Calculated properties

HfZr3N4 (P4/mmm, #123)
functional: PET-MAD-S 1.6 (machine-learned potential)
formation energy: -1.96 eV atom⁻¹

CoMn (Pmmn, #59)
functional: DFT (PBEsol)
remark: doubtful
mean carrier speed at the Fermi energy: 2.449 10⁵ m/s

NiAgCu4Al2 (R3m, #160)
functional: DFT (PBEsol)
formation energy: -0.17 eV atom⁻¹

MnSe (R-3m), -1% biaxial strain in the (11-20) plane
functional: HSEsol
calculated E_g: 2.10 eV
measured: unstrained MnSe (NaCl type, Fm-3m): band gap 2.5 eV

2H-SnS2 (P-3m1, #164), -3.6% [1-100] uniaxial strain
functional: PBE+D3(BJ)
remark: without LO-TO splitting
highest phonon wavenumber at q = 0 (without LO–TO splitting): 344 cm-1
measured: unstrained SnS2 (P-3m1): highest zone-centre phonon 339 cm⁻¹ (single crystal, room-temperature far-infrared reflectivity)

NbWTe4 (P-6m2, #187)
functional: rVV10
density of electronic states g(E) within roughly 0.2 eV on either side of the Fermi level: 0.573 states/eV per atom
polycrystalline shear modulus in the Voigt-Reuss-Hill approximation: 23.24 GPa
polycrystalline Young's modulus (Hill): 58.15 GPa
elastic constant C11: 102.6 GPa
elastic constant C12: 31.23 GPa
elastic constant C13: 16.56 GPa

Al3PAsSb (P3m1, #156), -2% [11-20] uniaxial strain
functional: PBE0
calculated lowest direct bandgap: 1.820 eV

alpha-GeTe (R3m, #160)
functional: DFT-LDA
average volume per atom: 25.6 Å³/atom
measured: GeTe (Fm-3m): volume 27.16 Å³/atom (diffraction)